Calculated properties

| Compound | Symmetry | Case | Functional | Remark | Result | experimental value |
|---|---|---|---|---|---|---|
| ordered AlSe0.5S0.5 | - | sheet | RPBE | - | EA 3.85 eV | - |
| Ca2SbPO6 | Fm-3m | - | DFT (PBE) | - | wavenumber of the lowest-lying optical phonon at the Brillouin zone centre (negative if imaginary) -203.8 cm^-1 | - |
| Be3BaO4 | P-62c | - | DFT (PBE) | - | effective mass of electrons 0.48 mₑ | - |
| Nb2Se5 | I4/mmm | under 2 GPa pressure | LAK | - | average DOS within approximately ±0.2 eV of the Fermi level 0.467 states/eV per atom | - |
| Ni3SrGe2 | P6_3/mmc | - | DFT (PBE) | - | maximum site-projected spin moment 0.000 μB | - |
| Fe7Co | Im-3m | - | DFT (PBE) | - | length of lattice vector a 5.682 Å; mass density 8.144 g/cc; mean NN distance 2.460 Å; shortest Fe nearest-neighbour distance 2.460 Å; longest Fe bond length in the first coordination shell 2.460 Å | - |
| rock-salt CaSe | - | - | DFT (PBE) | without LO-TO splitting | highest optical phonon frequency at Γ 170 cm^-1 | highest zone-centre phonon 168 cm⁻¹ (single crystal, infrared reflection) |
| AuPt | P4/mmm | - | DFT (PBE) | - | average DOS within approximately ±0.2 eV of the Fermi level 0.817 states/eV per atom; average Fermi velocity 4.798 10⁵ m/s | - |
| Sn4AuPd6Ag | C2/m | (001) plane strained biaxially by +2% | DFT (PBEsol) | - | longest Ag bond length in the first coordination shell 3.164 Å; (001) out-of-plane strain -3.022 % | - |
| ordered GeS0.5Se0.5 | R-3m | - | DFT (PBE) | - | atomic volume 21.5 Å^3/atom | - |
| SiPb | I-4m2 | - | DFT-LDA | - | average DOS within approximately ±0.2 eV of the Fermi level 0.453 states/eV per atom | - |
| WHf | Pm-3m | (110) plane strained biaxially by +2.4% | r2SCAN meta-GGA | - | average DOS within approximately ±0.2 eV of the Fermi level 1.575 states/eV per atom; average Fermi velocity 4.915 10⁵ m/s; strain energy per atom 16.02 meV/atom; avg. in-plane stress (+ = tension) 5.198 GPa | - |